Simulation summary

We ran r²SCAN on ZnAl2SiN4 (Pmn21) and found that its calculated band gap is 4.3 eV.

When NaWO3F (#36) is calculated with r²SCAN, the calculated band gap is 3.3 eV.

We ran HSE06 on CaPb2O2Br2 (Pnma) and found that its calculated band gap is 3.6 eV.

When Ag8Te (P4/nmm) is calculated with r2SCAN+rVV10, the calculated band gap is 0.0 eV.

When LiMg6InTe8 (#44) is calculated with HSE06, the calculated band gap is 1.7 eV.

When La7Ni4Sb3Te6 (P31m) is calculated with HSE06, the calculated band gap is 0.8 eV.

When Zr2SnO5 (#15) is calculated with HSE06, the calculated band gap is 3.4 eV.

When Mg15SnAs8N24 (#1) is calculated with r2SCANh, the calculated band gap is 2.3 eV.

We ran HSE06+D3 on W4(AsN2)(N3)23 (#1) and found that its calculated band gap is 2.0 eV.

When Mn16TeSe15 (#217) is calculated with HSE06, the calculated band gap is 3.0 eV.

We ran HSEsol on Be6Ga8AlSi6B3N24 (P1) and found that its calculated band gap is 5.9 eV.

We ran HSE06 on WMoS4 (#187) and found that its calculated band gap is 1.3 eV. When WMoS4 (alloy, P63/mmc) is measured, the band gap is 1.4 eV (photoluminescence at ambient conditions).

We ran r²SCAN on Bi3Sc2Al3O12 (#230) and found that its calculated band gap is 3.9 eV.

We ran HSE06 on NaAlGeO4 (#33) and found that its calculated band gap is 5.8 eV.

We ran r²SCAN on Ba2GeSi3 (#62) and found that its calculated band gap is 0.9 eV.

When RbSc2Zr6Ta2O2N9 (#164) is calculated with r²SCAN, the calculated band gap is 0.0 eV.

When Ca3Dy2O6 (C2/m) is calculated with HSE06 (remark: 4f levels left out), the calculated band gap is 5.5 eV.

When MgMn8Al5S (#139) is calculated with r²SCAN, the calculated band gap is 0.0 eV.

We ran HSE06 on NbXeF7 (P21/c) and found that its calculated band gap is 5.0 eV.

We ran vdW-DF3-opt2 on PbSnSe2 (#38) and found that its calculated band gap is 0.4 eV.

When MgThN2 (#74) is calculated with DD-RSH-CAM with spin-orbit coupling, the calculated band gap is 2.0 eV.

We ran HSE06 on In4Se3S3 (#156) and found that its calculated band gap is 1.4 eV.

When GdIn10GaGe6Te36 (#1) is calculated with r2SCAN+rVV10, the calculated band gap is 0.9 eV.

We ran HSE06 on BeB2O4 (#122) and found that its calculated band gap is 9.6 eV.